{"formula": "orthorhombic PdRuFe₄", "sg": "Cmme", "case": "-1.2% (001) biaxial strain", "xc": "PBE", "remark": "doubtful", "energy relative to the unstrained cell [meV/atom]": 4.343}
{"formula": "monoclinic PdNi₇Si₈", "sg": "Cm", "xc": "r²SCAN", "density of states within about 0.4 eV of the Fermi level [states/eV per atom]": 0.268}
{"formula": "orthorhombic platinum silicide", "sg": "Pnma", "case": "+3% [001] uniaxial strain, lateral dimensions fixed", "xc": "PBEsol", "density of states within about 0.2 eV of the Fermi level [states/eV per atom]": 0.257, "energy relative to the unstrained cell [meV/atom]": 11.80, "uniaxial stress, positive in tension [GPa]": 8.111}
{"formula": "monoclinic SnMoS₂Se₂", "sg": "P2/m", "xc": "LDA (VWN)", "density of states within about 0.2 eV of the Fermi level [states/eV per atom]": 0.573}
{"formula": "Ba3Zr2SnO9", "sg": "P4/mmm", "case": "at 4 GPa", "xc": "HSE06@PBE", "calculated smallest direct gap [eV]": 4.822}
{"formula": "tetragonal niobium dioxide (NbO₂)", "sg": "I4₁/amd", "xc": "HSE06", "calculated band gap [eV]": 0.00, "expt.": "NbO2 (I41/a): band gap 0.88 eV"}
{"formula": "cubic RbBi₂", "sg": "Fd3̄m", "xc": "PBE", "volume [Å³ per atom]": 38.2}
{"formula": "rhombohedral lanthanum gallate", "sg": "R3̄c", "case": "+1.5% [0001] uniaxial strain, lateral dimensions fixed", "xc": "PBE", "energy relative to the unstrained cell [meV/atom]": 2.363, "uniaxial stress, positive in tension [GPa]": 4.040}
{"formula": "trigonal MgCd₂CoO₄", "sg": "P3m1", "xc": "LDA", "remark": "not the ground state", "net moment [μB per atom]": 0.38}
{"formula": "beta-cesium chloride", "xc": "PBEsol", "density [g/cm³]": 3.402, "mean distance to the nearest neighbour [Å]": 3.451, "lattice constant a [Å]": 6.902, "mean distance from the Cl site to its 6 nearest neighbours [Å]": 3.451, "expt.": "density 3.23 g/cm³ (halite type, high-temperature phase), a = 7.02 Å (rocksalt)"}
{"formula": "Ge5Sn3", "sg": "P3m1", "case": "-2% biaxial strain in the (11-20) plane", "xc": "PBE", "density of states within about 0.2 eV of the Fermi level [states/eV per atom]": 0.074, "energy relative to the unstrained cell [meV/atom]": 8.057, "mean in-plane stress, positive in tension [GPa]": -2.217}
{"formula": "tetragonal ZnSnO₂", "sg": "P4mm", "xc": "PET-OMat-S+D3(BJ) (machine-learned potential)", "volume [Å³ per atom]": 16.6}
{"formula": "InScSi2O7", "sg": "C2", "xc": "HSE06", "calculated band gap [eV]": 5.24}
{"formula": "rhombohedral Na₃Li₂CoF₈", "sg": "R3̄m", "xc": "PBE+U", "lattice constant a [Å]": 6.204, "lattice constant c [Å]": 16.08}
{"formula": "trigonal ordered Cd₀.₅Zn₀.₅O", "sg": "P3m1", "xc": "PBE", "volume [Å³ per atom]": 14.6}
{"formula": "D8m pentatungsten trisilicide", "case": "uniaxially strained by +2% along [001]", "xc": "PET-OMAD-S (machine-learned potential)", "volume [Å³ per atom]": 14.3}
{"formula": "monoclinic In₂GeSiO₇", "sg": "Cm", "xc": "r2SCAN+D3(BJ)-ATM", "remark": "doubtful: it includes the strain energy of another functional's geometry", "energy of formation [eV per atom]": -2.20}
{"formula": "PbCaTi2O6", "sg": "P4/mmm", "xc": "LDA", "energy of formation [eV per atom]": -3.04}
{"formula": "trigonal ordered Sn₀.₅Ge₀.₅", "sg": "P3m1", "case": "+2% biaxial strain in (0001), no Poisson relaxation", "xc": "rSCAN", "calculated band gap [eV]": 0.00}
{"formula": "NiAs-type CuSn", "xc": "PBE", "volume [Å³ per atom]": 19.3, "expt.": "volume 19.33 Å³/atom (diffraction)"}
{"formula": "orthorhombic TiGeO₄", "sg": "Cmmm", "case": "+1% (100) biaxial strain", "xc": "GW (G0W0 from PBEsol)", "calculated band gap [eV]": 2.71}
{"formula": "Ba3Hf2SnO9", "sg": "P4/mmm", "xc": "MACE-MPA-0 (machine-learned potential)", "remark": "without LO-TO splitting", "top optical phonon [cm⁻¹]": 706}
{"formula": "orthorhombic ordered Ga₀.₅Al₀.₅N", "sg": "Pmn2₁", "case": "P = 4 GPa", "xc": "PBEsol", "volume [Å³ per atom]": 10.7}
{"formula": "A15 niobium-germanium", "sg": "Pm3̄n", "xc": "PBE", "density [g/cm³]": 8.493, "mean distance to the nearest neighbour [Å]": 2.656, "lattice constant a [Å]": 5.160, "mean distance from the Nb site to its 14 nearest neighbours [Å]": 2.998, "expt.": "density 8.47 g/cm³ (β-W type, X-ray density), a = 5.168 Å (cubic, X-ray diffraction)"}
{"formula": "orthorhombic Fe₄Co₃Ni", "sg": "Pmm2", "case": "-1% (010) biaxial strain", "xc": "PBEsol", "lattice constant a [Å]": 2.450, "lattice constant b [Å]": 8.269, "lattice constant c [Å]": 4.207, "density [g/cm³]": 8.938, "mean distance to the nearest neighbour [Å]": 2.427, "shortest distance from Ni to its first shell of neighbours [Å]": 2.411}
{"formula": "Sb7Br3", "sg": "C2/m", "xc": "PBE+D3(BJ)", "lattice constant a [Å]": 17.71, "lattice constant b [Å]": 4.546, "lattice constant c [Å]": 7.659, "density [g/cm³]": 6.036, "mean distance to the nearest neighbour [Å]": 2.961, "β of the conventional cell [°]": 103.0}
{"formula": "Cr2CN", "sg": "P-6m2", "case": "-4.5% uniaxial strain along [0001]", "xc": "SevenNet-l3i5 (machine-learned potential)", "energy relative to the unstrained cell [meV/atom]": 21.00, "uniaxial stress, positive in tension [GPa]": -7.595}
{"formula": "orthorhombic CoZrSi₂", "sg": "Pmn2₁", "xc": "PBE", "density [g/cm³]": 5.989, "mean distance to the nearest neighbour [Å]": 2.439, "lattice constant a [Å]": 3.830, "lattice constant b [Å]": 5.762, "lattice constant c [Å]": 5.185, "mean distance from the Zr site to its 13 nearest neighbours [Å]": 2.962}
{"formula": "tetragonal TiVMnCo", "sg": "P4mm", "xc": "PBEsol", "calculated band gap [eV]": 0.00}
{"formula": "rhombohedral ordered CdSe₀.₅Te₀.₅", "sg": "R3m", "xc": "r²SCAN", "volume [Å³ per atom]": 31.8}
{"formula": "PtIrSi2", "sg": "Pmn21", "xc": "PBEsol", "calculated band gap [eV]": 0.00}
{"formula": "tetragonal Pd₈In₂Se", "sg": "P4/mmm", "xc": "LDA", "volume [Å³ per atom]": 15.5}